First-principles data

Li<sub>2</sub>ClI (space group R-3m, rhombohedral), (10-10) plane strained biaxially by -3.6%, remaining dimensions unchanged; LDA; static dielectric constant κ: 12
PbSn (space group P6<sub>3</sub>/mmc, hexagonal); WC (remark: without LO-TO splitting); highest optical phonon frequency at Γ: 106 cm-1
hexagonal WSi2 (space group P6222); GGA-PBE; lowest zone-centre optic mode frequency (negative when imaginary): 151.2 cm-1
Ni<sub>3</sub>Cu<sub>4</sub> (space group I4/mmm, tetragonal), pressurized to 8 GPa; r²SCAN; electronic DOS in a window of about ±0.2 eV centered on the Fermi energy: 0.733 states/eV per atom; spin polarization ratio near the Fermi energy: -40.89 %; largest local magnetic moment (spin contribution): 0.537 Bohr magnetons
TaNbN<sub>2</sub> (space group P3m1, trigonal); PET-MAD-S 1.6 (machine-learned potential); mean atomic volume: 13 Å³/atom
LiSbOSe (space group R3m, rhombohedral); SevenNet-0 (machine-learned potential); mean atomic volume: 17 Å³/atom
buetschliite (K<sub>2</sub>CaC<sub>2</sub>O<sub>6</sub>), uniaxial strain ∥ [1-100]: +1.5%; PBEsol+D3; mean atomic volume: 13 Å³/atom; vs experiment: unstrained K2CaC2O6 (R-3m): volume = 13.80 Å³/atom (diffraction)
Sr<sub>4</sub>ZrTi<sub>3</sub>O<sub>12</sub> (space group Pmmm, orthorhombic), pressurized to 2 GPa; r²SCAN; effective mass of electrons: 0.66 m_e
ScBi<sub>2</sub>AlO<sub>6</sub> (space group R-3, rhombohedral); MACE-MPA-0 (machine-learned potential); mean atomic volume: 13 Å³/atom
K2Mn2CoO4 (space group C2/c); PBE+U; cell parameter a: 15.10 Å; b-axis length: 6.731 Å; lattice parameter c: 5.807 Å; angle between the a and c axes of the conventional cell: 102.7 degrees
Ge<sub>2</sub>BiSb<sub>3</sub>Te<sub>8</sub> (space group R3m, rhombohedral), (0001) plane strained biaxially by +1.5%, remaining dimensions unchanged; rev-vdW-DF2; average nearest-neighbour interatomic distance: 3.028 Å; shortest center-to-vertex distance in the Te coordination polyhedron: 2.881 Å; d<sub>max</sub> from Te to its first coordination shell: 3.320 Å
ZrWN2 (space group P-6m2); PW91 (remark: doubtful: it includes the strain energy of another functional's geometry); ΔE<sub>f</sub>: -1.1 eV/atom
Sn<sub>3</sub>Pb<sub>6</sub>Si (space group R3m, rhombohedral); PET-OMAD-S (machine-learned potential); compression modulus: 35 GPa
Li<sub>2</sub>TaAsO<sub>6</sub> (space group P4/m, tetragonal); GGA-PBE (remark: without LO-TO splitting); highest optical phonon frequency at Γ: 852 cm-1
Ga<sub>4</sub>P<sub>2</sub>AsSb (space group Pmm2, orthorhombic); SevenNet-0+D3(BJ) (machine-learned potential); ΔE<sub>f</sub>: -0.3 eV/atom
HfZrC<sub>2</sub> (space group R-3m, rhombohedral), (0001) plane strained biaxially by -2.4%; SevenNet-0 (machine-learned potential); strain-induced change in total energy: 21.32 meV/atom; average in-plane stress (σ<sub>xx</sub> + σ<sub>yy</sub>)/2 (tensile > 0): -11.32 GPa
HfZrSe<sub>2</sub>Te<sub>2</sub>, nanosheet, -2% uniaxial strain along the shortest lattice vector; GGA-PBE; electron work function: 5.0 eV
MgSn5O6 (space group Cm), at 6 GPa; r2SCAN+D3(BJ); calculated lowest direct bandgap: 0.874 eV
hexagonal tricobalt nitride; SevenNet-l3i5 (machine-learned potential); ΔE<sub>f</sub>: 0.0 eV/atom
cinnabar mercury telluride, (0001) plane strained biaxially by +2%, remaining dimensions unchanged; GGA-PBE; average nearest-neighbour interatomic distance: 2.726 Å; shortest center-to-vertex distance in the Hg coordination polyhedron: 2.726 Å; d<sub>max</sub> from Hg to its first coordination shell: 2.726 Å
In2NP (space group Pmn21); PET-OMat-S (machine-learned potential) (remark: without LO-TO splitting); highest optical phonon frequency at Γ: 468 cm-1
AgBiO<sub>2</sub> (space group Pmc2<sub>1</sub>, orthorhombic), (001) plane strained biaxially by +1%; PBE+D3; mean atomic volume: 16 Å³/atom
MnCoPdNi (space group Pmm2, orthorhombic), (001) plane strained biaxially by -1%; GGA-PBE; mean atomic volume: 13 Å³/atom
RuMoGeSi3 (space group P4mm); LDA; mean atomic volume: 13 Å³/atom
YScSi<sub>2</sub>O<sub>7</sub> (space group C2, monoclinic), uniaxial strain ∥ [100]: -1%; PET-MAD-S 1.6 (machine-learned potential); strain-induced change in total energy: 0.886 meV/atom; uniaxial stress (tension positive): -2.323 GPa
VMnN (space group I-4m2, tetragonal); r²SCAN (remark: doubtful); electronic DOS in a window of about ±0.2 eV centered on the Fermi energy: 0.490 states/eV per atom; spin polarization ratio near the Fermi energy: -17.65 %; largest local magnetic moment (spin contribution): 2.978 Bohr magnetons
Al<sub>2</sub>PAs (space group Pmn2<sub>1</sub>, orthorhombic), (001) plane strained biaxially by -0.8%; HSE06; calculated lowest direct bandgap: 2.429 eV
Ga<sub>3</sub>B<sub>2</sub>P<sub>3</sub>Sb<sub>2</sub> (space group R3m, rhombohedral), pressurized to 4 GPa; r2SCAN+D4; electronic DOS in a window of about ±0.2 eV centered on the Fermi energy: 0.103 states/eV per atom
BaSrZr<sub>2</sub>O<sub>6</sub> (space group Pmm2, orthorhombic); vdW-DF; effective mass of electrons: 0.58 m_e
AuCuSn<sub>2</sub> (space group P-6m2, hexagonal), (0001) plane strained biaxially by +0.8%; RPBE; electronic DOS in a window of about ±0.2 eV centered on the Fermi energy: 0.358 states/eV per atom
ZrNb5CN5 (space group P3m1), +1% uniaxial strain along [11-20]; PET-OMat-S (machine-learned potential); strain-induced change in total energy: 1.324 meV/atom; uniaxial stress (tension positive): 3.895 GPa
V<sub>3</sub>C<sub>2</sub>F (space group P-4m2, tetragonal), (001) plane strained biaxially by -1.2%; GGA-PBE; mean atomic volume: 10 Å³/atom